Simulation summary

Q: What does optB88-vdW give for wurtzite magnesium telluride (space group P6<sub>3</sub>mc)?
A: The theoretical widest band gap in the vicinity of the Fermi level is 2.449 eV and the theoretical HOMO-LUMO energy gap ΔE<sub>HL</sub> is 2.449 eV.
As measured, it has a band gap of 3.49 eV (β, wurtzite, direct).

Q: What does HISS give for I replacing Cl (next to 2 Cd and 2 Sr) in SrPbCdO<sub>2</sub>Cl<sub>2</sub> (space group Cm) (1 in 8)?
A: The theoretical widest band gap in the vicinity of the Fermi level is 4.446 eV and the theoretical HOMO-LUMO energy gap ΔE<sub>HL</sub> is 4.446 eV.

Q: What does r2SCAN+D4 give for P replacing N (site 1 of 3) in a sheet of copper(II) tetracyanoborate (1 in 8) (remark: doubtful)?
A: The theoretical widest band gap in the vicinity of the Fermi level is 2.699 eV.

Q: What does rev-vdW-DF2 give for Hf<sub>2</sub>Sn<sub>2</sub>S<sub>5</sub>Se<sub>3</sub> (space group Pm)?
A: The theoretical widest band gap in the vicinity of the Fermi level is 0.545 eV and the theoretical HOMO-LUMO energy gap ΔE<sub>HL</sub> is 0.545 eV.

Task: estimate the LAK result for a neutral P interstitial in RaIn2P2 (space group P63/mmc) (30-atom cell).
Answer: theoretical widest band gap in the vicinity of the Fermi level 0.271 eV and theoretical HOMO-LUMO energy gap ΔE<sub>HL</sub> 0.000 eV

Q: What does PBEsol give for Hf<sub>3</sub>ZrS<sub>2</sub>Se<sub>6</sub> (space group P3m1)?
A: The theoretical widest band gap in the vicinity of the Fermi level is 0.255 eV and the theoretical HOMO-LUMO energy gap ΔE<sub>HL</sub> is 0.255 eV.

Task: estimate the LDA result for Sn replacing Ga in 2H-copper gallium oxide (1 in 8).
Answer: theoretical widest band gap in the vicinity of the Fermi level 0.255 eV and theoretical HOMO-LUMO energy gap ΔE<sub>HL</sub> 0.000 eV
As measured, undoped CuGaO2 (phase not stated) has an optical gap of 3.6 eV (direct absorption edge, at F and L points).

Q: What does PBEsol give for Te replacing Bi in Cs<sub>2</sub>Rb<sub>2</sub>HgBi<sub>2</sub> (space group R-3m) (1 in 8)?
A: The theoretical widest band gap in the vicinity of the Fermi level is 0.273 eV and the theoretical HOMO-LUMO energy gap ΔE<sub>HL</sub> is 0.000 eV.

Q: What does PBEsol give for Ga substituting for Si in Cs2SiF6 (space group Fm-3m) (1 in 4)?
A: The theoretical widest band gap in the vicinity of the Fermi level is 6.923 eV and the theoretical HOMO-LUMO energy gap ΔE<sub>HL</sub> is 0.000 eV.

Q: What does HSE06 give for Ti2Fe2IrRhAl2 (space group P-4m2)?
A: The theoretical widest band gap in the vicinity of the Fermi level is 1.300 eV and the theoretical HOMO-LUMO energy gap ΔE<sub>HL</sub> is 1.300 eV.

Q: What does r²SCAN give for Cl substituting for Se (site 1 of 2) in Ag2Ga2Se3Po (space group C2) (1 in 12)?
A: The theoretical widest band gap in the vicinity of the Fermi level is 0.444 eV and the theoretical HOMO-LUMO energy gap ΔE<sub>HL</sub> is 0.000 eV.

Task: estimate the DD-PBE0 result for Pt replacing W in scheelite strontium tungstate (space group I4<sub>1</sub>/a) (25% Pt).
Answer: theoretical widest band gap in the vicinity of the Fermi level 3.229 eV, theoretical HOMO-LUMO energy gap ΔE<sub>HL</sub> 3.229 eV, cell spin magnetic moment 2 μB and highest spin magnetic moment among all atomic sites 0.556 μB

Q: What does r2SCAN+rVV10 give for Al replacing Zn (site 1 of 3) in MgZn<sub>5</sub>O<sub>6</sub> (space group P-4m2) (1 in 20)?
A: The theoretical widest band gap in the vicinity of the Fermi level is 1.284 eV and the theoretical HOMO-LUMO energy gap ΔE<sub>HL</sub> is 0.000 eV.

Q: What does r²SCAN give for Cd substituting for In (site 1 of 2) in monoclinic InVO4 (space group C2/m) (1 in 4)?
A: The theoretical widest band gap in the vicinity of the Fermi level is 2.592 eV and the theoretical HOMO-LUMO energy gap ΔE<sub>HL</sub> is 0.482 eV.

Task: estimate the GW (G0W0 from HSE06) result for CaMnF<sub>6</sub> (space group Fm-3m).
Answer: theoretical widest band gap in the vicinity of the Fermi level 8.225 eV and theoretical HOMO-LUMO energy gap ΔE<sub>HL</sub> 8.225 eV

Task: estimate the DD-r2SCANH result for Ti substituting for Lu in scheelite-type LuVO4 (space group I41/a) (1 in 4) (remark: doubtful).
Answer: theoretical widest band gap in the vicinity of the Fermi level 2.521 eV
Measurements on undoped LuVO4 (I41/amd) find a band gap of 3.76 eV (optical absorption).

Q: What does r²SCAN give for a neutral missing vanadium atom in NiSe<sub>2</sub>V<sub>2</sub>O<sub>10</sub> (space group P-1) (30-atom cell)?
A: The theoretical widest band gap in the vicinity of the Fermi level is 0.371 eV and the theoretical HOMO-LUMO energy gap ΔE<sub>HL</sub> is 0.371 eV.

Task: estimate the HSE06 result for Cu replacing vanadium in scheelite-type scandium vanadate (space group I4<sub>1</sub>/a) (1 in 10).
Answer: theoretical widest band gap in the vicinity of the Fermi level 1.393 eV, theoretical HOMO-LUMO energy gap ΔE<sub>HL</sub> 0.344 eV, cell spin magnetic moment 2 μB and highest spin magnetic moment among all atomic sites 0.513 μB
Measurements on undoped ScVO4 (I41/amd) find an optical gap of 3.49 eV (77 K, lowest band of the luminescence excitation spectrum).

Q: What does OFR2 give for Ga replacing Tl (site 1 of 2) in TlInBr<sub>3</sub> (space group R3) (1 in 6)?
A: The theoretical widest band gap in the vicinity of the Fermi level is 1.304 eV and the theoretical HOMO-LUMO energy gap ΔE<sub>HL</sub> is 1.304 eV.

Q: What does HSE06 give for a neutral missing Cd atom in CdZnO<sub>2</sub> (space group I-42d) (32-atom cell) (remark: doubtful)?
A: The theoretical widest band gap in the vicinity of the Fermi level is 1.059 eV.

Task: estimate the HSE06 result for neutral antisite Al on the Cr sublattice in CrGa<sub>2</sub>AlO<sub>6</sub> (space group R3) (40-atom cell).
Answer: theoretical widest band gap in the vicinity of the Fermi level 4.941 eV, theoretical HOMO-LUMO energy gap ΔE<sub>HL</sub> 4.941 eV, cell spin magnetic moment 9 μB and highest spin magnetic moment among all atomic sites 2.871 μB

Q: What does HSE06 give for Te replacing Se (site 1 of 3) in CdHg<sub>3</sub>Se<sub>4</sub> (space group Pmn2<sub>1</sub>) (1 in 16)?
A: The theoretical widest band gap in the vicinity of the Fermi level is 0.236 eV and the theoretical HOMO-LUMO energy gap ΔE<sub>HL</sub> is 0.236 eV.

Task: estimate the LDA result for CaSb2O4 (space group C2/m).
Answer: theoretical widest band gap in the vicinity of the Fermi level 2.669 eV and theoretical HOMO-LUMO energy gap ΔE<sub>HL</sub> 2.669 eV

Task: estimate the HSE06 result for Cd<sub>3</sub>HgZn<sub>3</sub>S<sub>7</sub> (space group R3m).
Answer: theoretical widest band gap in the vicinity of the Fermi level 1.669 eV and theoretical HOMO-LUMO energy gap ΔE<sub>HL</sub> 1.669 eV